Calculated properties

1. Ta3Mo2Os (P-3m1): r²SCAN modulus of rigidity (G) 125 GPa, elastic modulus (E) 324 GPa
2. TiSn2O4 (P4_2/mbc): r2SCANh theoretical energy gap 1.9 eV [measured: band gap = 1.5 eV (powder, surface photovoltage spectroscopy)]
3. Mg15NbSi16O48 (Cm): r²SCAN (remark: the magnetic order is undecided) net spin moment 0.0 μ_B/atom
4. RhW7Se16 (Amm2): r2SCAN+rVV10 formation energy per atom -0.5 eV per atom
5. Sr7Ge3O2 (Cmmm): r²SCAN formation energy per atom -1.3 eV per atom
6. NiSi64 (R-3m): DD-r2SCANH theoretical energy gap 0.9 eV
7. KCuTe (P63/mmc): r²SCAN average volume per atom 29 Å^3/atom [measured: volume = 28.57 Å³/atom (diffraction)]
8. NbReSi (P-62m): r²SCAN D_calc 11.45 g/cm^3, E_hull (compound itself excluded from the hull) 9 meV atom⁻¹, atomisation energy per atom 6.78 eV per atom, Fermi-level density of states 0.70 per eV per atom
9. SrRuF6 (P-1): r²SCAN D_calc 4.89 g/cm^3, E_hull (compound itself excluded from the hull) -62 meV atom⁻¹, atomisation energy per atom 4.54 eV per atom
10. ordered CdTe0.875S0.125 (F-43m): r2SCAN+rVV10 net spin moment 0.0 μ_B/atom
11. AgZn3GaS5 (P1): a learned potential, on slabs that it relaxed and DFT didn't average surface energy of the equilibrium crystal shape from slabs relaxed with a machine-learned potential rather than DFT 0.66 J/m2, surface area share of the dominant form in the equilibrium morphology (slabs relaxed by ML potential, not DFT) 21 %, equilibrium crystal shape (ECS) flatness (slabs relaxed by ML potential, not DFT) 1.19, elongation of the Wulff polyhedron based on surface slabs relaxed by a machine-learned force field instead of DFT 1.31, Wulff particle sphericity Ψ (surface slabs relaxed by a machine-learning force field, not DFT) 0.91
12. Bi4O4Se3 (P4/mmm): r2SCAN+rVV10 formation energy per atom -1.0 eV per atom
13. NaCu(SO4)F (C2/c): r2SCAN+U maximum on-site magnetic moment 0.77 μ_B, magnetization 0.00 T, lowest energy among non-FM spin configurations, referenced to FM -16 meV per magnetic atom
14. potassium beryllium phosphate (Pna2_1), neutral V_O defect: r²SCAN change in net spin moment caused by a single vacancy 0.00 μ_B
15. VW2O6 (P4_2/mnm): r²SCAN particle elongation (Gibbs–Wulff construction) 1.12, flatness of the equilibrium crystal habit 1, average surface energy γ_avg of the Wulff particle 1.35 J/m2, formation energy ΔEf for a 5 nm crystallite -2.192 eV per atom, proportion of the equilibrium crystal habit covered by {001} faces 0.0 %
16. Ni5IrIn3Sn3 (Pmm2): r²SCAN net spin moment 0.0 μ_B/atom
17. Sc2V3O8 (P-1): r2SCAN+U surface oxygen vacancy formation energy 4.78 eV
18. Cr3TiTe8 (P-3m1): r2SCAN+rVV10 maximum on-site magnetic moment 2.94 μ_B, magnetization 0.28 T, magnitude of the spin polarization at the Fermi level 36 %, lowest energy among non-FM spin configurations, referenced to FM 6 meV per magnetic atom
19. CeNi2Si3 (I4/mmm): r²SCAN average volume per atom 15 Å^3/atom
20. Cs3Y3HgCd2Se9 (Cmcm): DD-RSH-CAM with spin-orbit coupling theoretical energy gap 3.4 eV
21. Sr2Zr3O8 (C2/m): HSE06 theoretical energy gap 5.5 eV
22. Cs2AuZn2 (P3m1): rev-vdW-DF2 average volume per atom 40 Å^3/atom
23. V5Mn4Os (P4/mmm): r²SCAN maximum on-site magnetic moment 2.72 μ_B, magnetization 0.05 T, magnitude of the spin polarization at the Fermi level 7 %
24. beta-NaFeO2-type zinc germanium nitride, Cu_i defect: r2SCAN, against HSE06's band edges depth of the defect's deepest level from the nearer band edge 0.34 eV